How well do first-principles methods describe Dy2Hf2Mo7O28 (C2/c)?

Volume. Calculations give 16.7 Å³/atom with r2SCAN. In the lab it is 16.45 Å³/atom (diffraction).